Calculated properties

When 3R-gallium selenide (-2% biaxial strain in the (0001) plane) is calculated with PBE+D3(BJ), the directionally averaged hole effective mass (harmonic mean) is 0.265 m_e, the strain energy is 7.411 meV per atom and the mean in-plane stress σ_∥ (positive = tensile) is -2.394 GPa. Measurements on GaSe (phase not stated) find a hole mass of 0.5 m_e (density-of-states, approximate value, p-type, Hall constant).
When tetragonal CaNi₂P₂ in I4/mmm, No. 139 (+3.6% uniaxial strain along [001]) is calculated with PBEsol, the a is 3.825 Å, the lattice parameter c is 9.592 Å, the ρ is 5.192 g/cm3, the mean nearest-neighbour (NN) spacing is 2.401 Å, the minimum first-shell coordination distance d_min of Ca is 2.954 Å and the longest Ca–neighbour distance in the first coordination sphere is 3.067 Å. When unstrained CaNi2P2 (I4/mmm) is measured, a = 3.916, c = 9.363 Å.
We ran RPBE on tetragonal KNaTa₂O₆ in P4/mmm, No. 123 (remark: doubtful) and found that its directionally averaged hole effective mass (harmonic mean) is 1.567 m_e.
When orthorhombic K₂CoF₄ (potassium tetrafluorocobaltate(II)) in Fmmm, No. 69 is calculated with PBE0, the magnetization M is 0.0 μB per atom.
When orthorhombic InB₂N₃ in Fmm2, No. 42 is calculated with vdW-DF-cx, the theoretical E_g is 2.0 eV.
When trigonal WZrSTe₃ in P3m1, No. 156 is calculated with rVV10, the mean atomic volume is 26 Å³/atom.
We ran RPBE on tetragonal AgSn₂ in I4/mmm, No. 139 and found that its density of electronic states g(E) within roughly 0.2 eV on either side of the Fermi level is 0.402 states/eV per atom and its ⟨v_F⟩ is 9.743 10⁵ m/s.
When anti-Ruddlesden-Popper Ca₄Sb₂O in I4/mmm, No. 139 (on the lattice of Ca4Bi2O) is calculated with r2SCAN+rVV10, the isotropic shear modulus μ (Hill approximation) is 35.62 GPa, the Young's modulus E in the Hill approximation is 85.68 GPa, the elastic tensor component C11 is 103.0 GPa, the elastic tensor component C12 is 21.31 GPa and the elastic tensor component C13 is 24.86 GPa.
We ran PBE on tetragonal CoRhAl₂ in P4/mmm, No. 123 (on the lattice of RuRhAl2) and found that its density of electronic states g(E) within roughly 0.2 eV on either side of the Fermi level is 0.403 states/eV per atom, its ⟨v_F⟩ is 3.492 10⁵ m/s and its maximum local spin moment is 0.000 μ_B.
We ran revPBE on a sheet of SnPbSSe (+1.5% biaxial strain in its plane) (remark: doubtful) and found that its electron effective mass m* is 0.19 m_e.
We ran r2SCAN+D3(BJ) on rhombohedral HgAlO₂ in R3̄m, No. 166 and found that its density of electronic states g(E) within roughly 0.2 eV on either side of the Fermi level is 0.348 states/eV per atom and its ⟨v_F⟩ is 3.770 10⁵ m/s.
We ran LDA on YTaO4 in P-4m2 and found that its directionally averaged hole effective mass (harmonic mean) is 1.329 m_e.
We ran LDA on tetragonal Ba₃In₂O₆ in I4/mmm, No. 139 (-2.4% biaxial strain in the (100) plane) and found that its electron effective mass m* is 0.31 m_e.
We ran TPSS on orthorhombic GaAl₂PAs₂ in Imm2, No. 44 (remark: doubtful: it includes the strain energy of another functional's geometry) and found that its formation energy is -0.5 eV atom⁻¹.
We ran PBE+D3(BJ) on trigonal MgZnTe₂ in P3m1, No. 156 (+0.8% biaxial strain in the (0001) plane) and found that its strain energy is 0.689 meV per atom and its mean in-plane stress σ_∥ (positive = tensile) is 0.657 GPa.
When orthorhombic BaFeBO₄ in Cccm, No. 66 is calculated with r2SCAN, the maximum local spin moment is 3.940 μ_B.
When monoclinic ScLaSi₂O₇ in C2, No. 5 is calculated with PBE0, the theoretical direct band gap is 7.491 eV.
We ran GLLB-SC on tetragonal PbCaSn₂O₆ in P4/mmm, No. 123 (at 4 GPa) and found that its theoretical E_g is 3.8 eV.
When monoclinic SnSi₅Ge₆ in Cm, No. 8 (+1% uniaxial strain along [010], other dimensions held) is calculated with rev-vdW-DF2, the theoretical direct band gap is 0.419 eV.
When cubic Zr₃Sn in Fm3̄m, No. 225 (+3% uniaxial strain along [111]) is calculated with r2SCAN, the mean atomic volume is 22 Å³/atom. Experiment gives unstrained Zr3Sn (Pm-3n) a volume of 22.31 Å³/atom (diffraction).
We ran SevenNet-l3i5 (machine-learned potential) on monoclinic Cd₂Cu₂S₃Se in Cm, No. 8 and found that its formation energy is -0.3 eV atom⁻¹.
We ran revPBE on orthorhombic WTiO₄ in Cmmm, No. 65 and found that its DOS at E_F is 0.644 states/eV per atom.
We ran r2SCAN on MgCd2HgSe4 in Cm and found that its electron effective mass m* is 0.10 m_e.
When monoclinic LiAg₇O₄ in C2/m, No. 12 (+1.5% biaxial strain in the (100) plane) is calculated with PBEsol, the strain energy is 0.689 meV per atom and the mean in-plane stress σ_∥ (positive = tensile) is 0.506 GPa.
When Hg2MgZnS4 in P3m1 (P3m1 order with 30% unlike pairs) is calculated with PET-MAD-S 1.6+D3(BJ) (machine-learned potential), the mean atomic volume is 23 Å³/atom.
When cubic AgBr (silver bromide) in F4̄3m, No. 216 (+1% biaxial strain in the (001) plane) is calculated with GFN1-xTB (tight binding), the directionally averaged hole effective mass (harmonic mean) is 1.246 m_e, the strain energy is 0.360 meV per atom and the mean in-plane stress σ_∥ (positive = tensile) is 0.187 GPa. Measurements on unstrained AgBr (Fm-3m) find a hole mass of 1.71 m_e (single crystal, polaron mass; one of two values from band anisotropy, cyclotron resonance).
When tetragonal BaSrTa₂O₆ in P4/mmm, No. 123 (-0.8% uniaxial strain along [100]) is calculated with PET-MAD-S 1.6 (machine-learned potential), the strain energy is 0.993 meV per atom and the σ_uniaxial (tensile > 0) is -2.976 GPa.
We ran PBE on LiAg7 in Fm-3m and found that its theoretical E_g is 0.0 eV.
When SnSiO4 in P-3m1 is calculated with rigid-ion Morse (force field), the isotropic shear modulus μ (Hill approximation) is 26.78 GPa, the Young's modulus E in the Hill approximation is 73.23 GPa, the elastic tensor component C11 is 120.9 GPa, the elastic tensor component C12 is 64.16 GPa, the elastic tensor component C13 is 70.32 GPa and the elastic tensor component C33 is 201.4 GPa.
When orthorhombic CsNaCd₈Bi₆ in Pmmm, No. 47 is calculated with PBE, the mean atomic volume is 34 Å³/atom.
We ran PBEsol on ilmenite cadmium metastannate (+2.4% uniaxial strain along [0001]) and found that its strain energy is 2.753 meV per atom and its σ_uniaxial (tensile > 0) is 3.059 GPa.
We ran PBEsol on YAl3N4 in P3m1 and found that its ρ is 3.873 g/cm3, its mean nearest-neighbour (NN) spacing is 1.929 Å, its a is 3.250 Å, its lattice parameter c is 10.59 Å and its mean distance d_avg of the 4 nearest atoms from the Y site is 2.167 Å.